Calculated properties

Within HSE06, tetragonal CrRuTa2 [P4/mmm] is found to have a volume of 15.0 A^3/atom.
Measurements on BrF3 (Cmc21) find a volume of 16.07 Å³/atom (diffraction). BrF3 [Cmc21] was studied in rVV10, where its volume equals 15.8 A^3/atom.
Within WC, trigonal H6IrNaSr [P3m1] is found to have a volume of 11.0 A^3/atom.
Experiment gives unstrained TiN (Fm-3m) a volume of 9.51 Å³/atom (diffraction). Within r2SCAN, titanium nitride (TiN) (-2.4% biaxial strain in the (111) plane) is found to have a volume of 9.2 A^3/atom.
Within PBEsol, orthorhombic Fe5Pt [Cmmm] is found to have a volume of 12.1 A^3/atom.
Within HISS, hexagonal AlYZn4 [P6/mmm] is found to have a volume of 17.7 A^3/atom.
Within HSE06, tetragonal GaLa3Zn2 [P4/mmm] is found to have a volume of 27.0 A^3/atom.
Within PBEsol, tetragonal CuMnP2Sr [I-4m2] (remark: not the ground state) is found to have a volume of 17.2 A^3/atom.
Mg2ScSn [P4/mmm] (+2.4% biaxial strain in the (001) plane) was studied in r2SCAN+SOC, where its volume equals 22.4 A^3/atom.
Within PET-OMAD-S (machine-learned potential), tetragonal AsO5Ta [P4/nmm] (-3.6% uniaxial strain along [110]) is found to have a volume of 12.8 A^3/atom.
tetragonal BaCaFP [P4/nmm] was studied in r2SCAN, where its volume equals 25.8 A^3/atom.
Measurements on unstrained ZrN (Fm-3m) find a volume of 11.99 Å³/atom (diffraction). rock-salt zirconium nitride [Fm-3m] (-3% uniaxial strain along [111]) was studied in LDA, where its volume equals 11.4 A^3/atom.
monoclinic Na4S3Se3Zr2 [Cm] was studied in PBEsol, where its volume equals 23.1 A^3/atom.
InAl4P2Sb3 [Cm] was studied in LDA, where its volume equals 25.5 A^3/atom.
orthorhombic Mo7Nb [Cmmm] was studied in r2SCAN+D3(BJ)-ATM, where its volume equals 15.8 A^3/atom.
Within PBEsol, orthorhombic Au3Cu3Hf3Ti2Zr [Cmm2] (+2.4% uniaxial strain along [001]) is found to have a volume of 17.0 A^3/atom.